First-principles data

Formula & Symmetry & Case & Method & Remark & Result & experiment \\
\hline
LiCuCdSiSe$_{4}$ & #82 & - & HSEsol & - & enthalpy of formation -0.73 eV/atom & - \\
Ru$_{3}$BeGaSi & #156 & - & r2SCAN & - & net magnetization 0.00 μB per atom & - \\
Cu3Au-type PdCu$_{3}$ & - & - & r2SCAN & - & bulk elastic modulus 169 GPa & - \\
Ga5GeBiAs3 & Cm & - & r2SCAN & - & volume 24.4 Å3/atom & - \\
Ca$_{9}$W$_{2}$O$_{9}$ & #129 & - & r2SCAN & - & theoretical density 5.17 g/cc; cohesive energy 5.82 eV/atom; Fermi-level density of states 0.059 per eV per atom & - \\
Sr2ZrGeO6 & I4/m & interstitial Cu & r2SCAN, against HSE06's band edges & - & donor CTL below the CB minimum 1.40 eV; acceptor ionisation energy (E$_{A}$ − E$_{V}$) 4.61 eV; ionisation energy of the defect's deepest level with respect to the closer band edge 2.24 eV & - \\
In2GaTe3 & P-3m1 & (0001) surface & r2SCAN+rVV10 & - & ionization potential (IP) 5.01 eV & - \\
Dy$_{3}$YSe$_{6}$ & #146 & - & r2SCAN & 4f moments left out & net magnetization 0.00 μB per atom & - \\
K$_{2}$Zn$_{3}$H$_{8}$ & #7 & - & DD-r2SCANH with spin-orbit coupling & - & computed VBM–CBM gap 5.87 eV & - \\
Li2HfTiAl4 & P4/mmm & - & r2SCAN & - & computed VBM–CBM gap 0.00 eV & - \\
LiCu2Cd4Ga3S10 & C2 & - & HSE06 & - & computed VBM–CBM gap 2.14 eV & - \\
lithium gallium disulfide (LiGaS$_{2}$) & #115 & - & r2SCAN+rVV10 & - & volume 19.5 Å3/atom & LiGaS2 (Pna21): volume = 19.90 Å³/atom (diffraction) \\